DFT results

Crystal  Symmetry  Case  experiment  Theory  Remark  Result
Mg3Hg4Se2Te5  No. 160  +0.8% uniaxial strain along [0001]  -  PET-OMat-S (machine-learned potential)  -  volume per atom 34 A^3/atom
K2HgSiTe4  No. 121  -0.75% uniaxial strain along [001]  -  PBEsol  -  volume per atom 32 A^3/atom
ordered Sb2S0.5Se1.5Te  No. 160  -  -  rev-vdW-DF2  -  volume per atom 28 A^3/atom
PtRhNiAl3  P4mm  +1.2% uniaxial strain along [110]  -  PBEsol  -  volume per atom 13 A^3/atom
Nb3MoRu2  P4/mmm  -  -  r2SCAN  doubtful  electronic density of states near the Fermi level (within about 0.2 eV) 0.707 states/eV per atom
GeSi5  No. 13  -  -  r2SCAN  doubtful  CBM effective mass 0.29 m₀
USn3  Pm-3m  -  -  r2SCAN  not the ground state; doubtful  magnetic moment 0.6 μ_B/atom
Cs2AgSbF6  No. 225  -  -  PBEsol  -  volume per atom 20 A^3/atom
Ba2VInAl2S8  No. 111  -  -  r2SCAN+rVV10  -  magnetic moment 0.1 μ_B/atom
Hf2TaSe6  C2/m  -  -  rev-vdW-DF2  -  volume per atom 24 A^3/atom
Cd2Al2Te4Se  No. 164  -  -  r2SCAN+D3(BJ)  -  volume per atom 30 A^3/atom
NaKMg2BiSb  No. 39  -  -  r2SCAN  -  hole effective mass mh* harmonically averaged over directions 0.279 m₀
VIn3O6  R3  spins alternating (0001) planes  -  PBEsol  -  volume per atom 12 A^3/atom
PbMgLa2O5  No. 71  on the lattice of BaMgLa2O5  -  r2SCAN  -  CBM effective mass 0.47 m₀
YZrTiNi9  No. 160  +1% biaxial strain in the (0001) plane  -  r2SCAN  -  calculated bandgap 0.0 eV
LiLa2RuO6  No. 12  -  LiLa2RuO6 (P21/c): volume 12.20 Å³/atom (diffraction)  PBEsol  -  volume per atom 12 A^3/atom
MgTiAg4  Cmmm  -  -  PBEsol  without LO-TO splitting  highest optical phonon frequency at Γ 258 1/cm
CB4Cl6O  R3m  at 0.5 GPa  -  BEEF-vdW  doubtful  hole effective mass mh* harmonically averaged over directions 4.104 m₀
tungsten trioxide (WO3)  No. 182  on the lattice of TeO3  -  HSE06+BSE  -  median optical transition energy E_med 4.591 eV
cadmium polonide (CdPo)  No. 216  -  -  r2SCAN  -  E_f -0.4 eV atom⁻¹
La2PdNiBi2  No. 187  -  -  AM05  -  volume per atom 25 A^3/atom
BaAl2TiO6  No. 148  -  -  vdW-DF2  -  E_f -3.3 eV atom⁻¹
Ta5Sb  No. 65  at 0.5 GPa  -  r2SCAN  -  electronic density of states near the Fermi level (within about 0.2 eV) 0.654 states/eV per atom
C6H4ClNO  No. 4  -  -  rVV10  -  volume per atom 11 A^3/atom
TaZr2C2  No. 194  -  -  PBEsol  -  crystallographic density Dx 8.895 g/cm3; ⟨dNN⟩ 2.227 Å; lattice parameter along the a axis 3.225 Å; c 16.06 Å; mean distance between the zirconium site and the 3 closest atoms 2.219 Å
CrPt6Cu  No. 139  -  -  PBEsol  -  magnetic moment 0.3 μ_B/atom
Fe2S3N  Pm  -  -  PBEsol  -  volume per atom 12 A^3/atom
MnCoLi2  No. 123  -  -  PBEsol  -  calculated bandgap 0.0 eV
WMoS4  Cmm2  -  -  HSE06+D3(BJ)  doubtful: it includes the strain energy of another functional's geometry  E_f -1.0 eV atom⁻¹
IrCo2AgAl4  No. 12  C2/m order  -  HISS  -  electronic density of states near the Fermi level (within about 0.4 eV) 0.242 states/eV per atom
AuSnBi  No. 5  -  -  TM  -  E_f 0.0 eV atom⁻¹
fergusonite lutetium niobate  No. 15  +2% uniaxial strain along [010]  -  HSE06  -  calculated bandgap 5.3 eV